Simulation summary

Compound & Space group & Case & Theory & Calculated bandgap energy [eV] & lab value \\
\hline
double perovskite Cs$_{2}$AgInF$_{6}$ & #225 & (110) surface plane, 9.6 Å film & HSE06@PBE & 4.2 & - \\
orthorhombic Mn1 Si2 Ti1 & #31 & (100) surface plane, 3.8 Å film & DFT (PBEsol) & 0.0 & - \\
RhBi & - & (10-10) film, about 7 Å thick, with Mg for the outermost Bi & DFT (PBEsol) & 0.0 & - \\
trigonal Cd1 Hg1 S1 Te1 & #156 & (11$\bar{2}$0) surface plane, 4.4 Å film & r²SCAN+D3(BJ) & 2.2 & - \\
monoclinic Mo1 Se3 Te1 W1 & #12 & two-dimensional crystal, 1 layer & HSE06@PBE & 1.8 & - \\
tetragonal Co1 Ir1 Si4 & #123 & (101) surface plane, 6.4 Å film & DFT (PBE) & 0.0 & - \\
trigonal B2 C1 Te1 & #156 & - & DFT (LDA) & 0.0 & - \\
hexagonal Hg1 K1 Sb1 & #187 & - & PBE+D3(BJ) & 0.0 & Hg1 K1 Sb1 (P63/mmc): band gap = 0.2 eV (roughly, an indirect gap, at 10 K, by angle-resolved photoemission, on a single crystal) \\